We ran SOGGA on a neutral Al vacancy (VAl) (next to 1 As and 3 P) in ordered In0.5Al0.5P0.75As0.25 (P3m1) (32-atom simulation cell) (remark: doubtful: the moment doesn't fit the electron count, so bands are partly filled on this k-mesh) and found that its net spin magnetisation per cell is 1.515 Bohr magnetons and its maximum local spin moment is 0.155 Bohr magnetons.
We ran vdW-DF3-opt1 on the (11-20) surface of Ta2Mo (P-3m1) (9.1 Å thick film) and found that its work function φ is 4.80 eV.
We ran MACE-MPA-0 (machine-learned potential) on the (101) surface of Ti2RuNi2Al5 (P4/mmm) (5.7 Å thick film) and found that its surface energy per unit area is 2.17 J/m2.
We ran DFT-LDA on the (010) surface of TiCu2 (Cmcm) (9.0 Å thick film) (remark: doubtful: it includes the strain energy of another functional's geometry) and found that its surface energy per unit area is 1.98 J/m2.
We ran r2SCAN meta-GGA on the (001) surface of La8Al2Ge (C2/m) (6.7 Å film) and found that its theoretical VBM–CBM gap is 0.00 eV.
We ran DFT (PBEsol) on a neutral native Ge interstitial (Ge(i)) in Ca2Pt3AlGe4 (P-4m2) (30-atom supercell, elemental reference states) and found that its ΔEf is 2.33 eV.
When K5AuCl4 (C2/m) is calculated with DFT-LDA (remark: doubtful: it includes the strain energy of another functional's geometry), the formation energy from the elements is -1.66 eV/atom.
We ran PET-OMat-S (machine-learned potential) on the (110) surface of Sc3Ru2Cu (P4/mmm) (4.5 Å thick film) and found that its surface energy per unit area is 1.49 J/m2.
When the (11-20) surface of MgRh3In2 (P-3m1) (8.9 Å film) is calculated with r2SCAN+SOC, the theoretical VBM–CBM gap is 0.00 eV.
We ran PBEsol+DMFT on TlFeS2 (C2/m) (remark: not the ground state) and found that its largest persistent d-electron local moment in the paramagnet is 0.693 Bohr magnetons and its largest instantaneous d-shell magnetic moment is 1.949 Bohr magnetons.
When RuCo2Ni2RhAl6 (Pmm2) is calculated with BLYP, the density of states within about 0.4 eV of the Fermi energy is 0.404 states/eV per atom, the DOS spin polarization near EF is 0.73 % and the maximum local spin moment is 0.487 Bohr magnetons.
When Mg2YSnN (P4/mmm) is calculated with r2SCAN+D3(BJ)+SOC, the density of states within about 0.4 eV of the Fermi energy is 0.064 states/eV per atom.
We ran DFT (PBEsol) on the (11-20) surface of SrAgBi (P63mc) (7.3 Å thick film) and found that its surface energy per unit area is 0.69 J/m2.
When the (001) surface of vanadium monoboride (Pnma) (6.4 Å thick film) is calculated with r2SCAN meta-GGA, the density of states within about 0.2 eV of the Fermi energy is 0.659 states/eV per atom.
When a neutral Sn-on-Ge antisite (site 2 of 4) in SnSi5C2Ge4 (P1) (24-atom cell, from the pure elements) is calculated with PET-OMat-S (machine-learned potential), the ΔEf is 0.84 eV.
We ran HSE06 hybrid DFT on Mg3La3PdIn2 (P-62m) (remark: doubtful: it includes the strain energy of another functional's geometry) and found that its formation energy from the elements is -0.59 eV/atom.
When a neutral P vacancy (VP) (site 4 of 5) in SbP5 (Cm) (60-atom host supercell, Sb-rich regime) is calculated with SevenNet-0 (machine-learned potential) (remark: doubtful: it includes the strain energy of another functional's geometry), the ΔEf is 0.87 eV.
We ran r2SCAN+SOC on the (001) surface of Zr4CuSe4S4 (F-43m) (5.2 Å thick film) and found that its density of states within about 0.2 eV of the Fermi energy is 0.465 states/eV per atom.
When Si-site Sn (SnSi) in ZrCo3Si2 (P6/mmm) (substituted fraction x = 1/12) is calculated with r2SCAN meta-GGA, the unit cell dimension a is 5.002 angstrom, the unit-cell edge length c is 3.566 angstrom, the ⟨d⟩ from the doped site to its 6 NNs is 2.425 angstrom and the relative change in mean atomic volume is 2.429 %.
When a (110) surface slab of Na2LiCoH6 (≈7 Å thick, H → Cl substitution at the outermost H sites) is calculated with DFT (PBEsol) (remark: doubtful: the cell's symmetry or starting geometry may have kept it from a lower structure), the work function φ is 3.99 eV.
When Al-site Si (SiAl) (next to 12 Al) in NiAl7 (Fm-3m) (substituted fraction x = 1/28) is calculated with DFT (PBEsol), the density of states within about 0.4 eV of the Fermi energy is 0.425 states/eV per atom.
When a 2D sheet of CaS2C2O6F6 (R-3) (1L) is calculated with r2SCAN+D3(BJ) (remark: doubtful: two programs disagree under rVV10), the theoretical VBM–CBM gap is 7.39 eV.
We ran r2SCAN meta-GGA on WSnF5 (C2/c) and found that its unit cell dimension a is 8.890 angstrom, its b-axis length is 6.283 angstrom, its unit-cell edge length c is 8.181 angstrom, its crystal density is 6.203 g cm⁻³, its average nearest-neighbour interatomic distance is 2.060 angstrom and its conventional unit cell angle β is 111.3 deg.
We ran r2SCAN+D3(BJ) on In-site Zn (ZnIn) (site 3 of 3) in ordered In0.75Ga0.25As (P-4m2) (substituted fraction x = 1/12) (remark: doubtful) and found that its net spin magnetisation per cell is 0.240 Bohr magnetons and its maximum local spin moment is 0.031 Bohr magnetons.
When a (11-20) surface slab of RuAgCu2 (≈8 Å thick, Ag → Pt substitution at the outermost Ag sites) is calculated with HSE06 hybrid DFT, the density of states within about 0.2 eV of the Fermi energy is 0.449 states/eV per atom.
We ran HSE06 hybrid DFT on the (10-10) surface of ScRhAs (P-62m) (5.7 Å film) and found that its work function φ is 3.63 eV.
Experiment gives undoped Ba2WO5 (Pnma) a band gap of 3.9 eV (powder, UV-vis diffuse reflectance). We ran DFT (PBEsol) on O-site Se (SeO) (site 3 of 4) in Ba2WO5 (Pnma) (substituted fraction x = 1/20) and found that its theoretical largest energy gap near the Fermi level is 1.766 eV and its theoretical highest occupied to lowest unoccupied eigenvalue gap is 1.766 eV.
When the (100) surface of V4Fe4Ir5 (I4/m) (9.4 Å thick film) is calculated with DFT (PBEsol) (remark: doubtful), the magnetic moment per atom is 0.41 μB per atom.
We ran SevenNet-0 (machine-learned potential) on Sc2Cu2Sn (Cmmm) and found that its bulk modulus B is 92 GPa.
When a (11-20) surface slab of SrAlSiH (ca. 8 Å thick) is calculated with HSE06 hybrid DFT, the theoretical minimum vertical band gap is 1.261 eV.
We ran r2SCAN meta-GGA on the (101) surface of La2PdGa10 (I4/mmm) (8.6 Å thick film) and found that its surface energy per unit area is 0.94 J/m2.
When Si-site As (AsSi) in thortveitite-type indium disilicate (substituted fraction x = 1/8) is calculated with r2SCAN meta-GGA, the unit cell dimension a is 6.705 angstrom, the b-axis length is 8.708 angstrom, the unit-cell edge length c is 4.727 angstrom, the ⟨d⟩ from the doped site to its 4 NNs is 1.697 angstrom and the relative change in mean atomic volume is 2.096 %.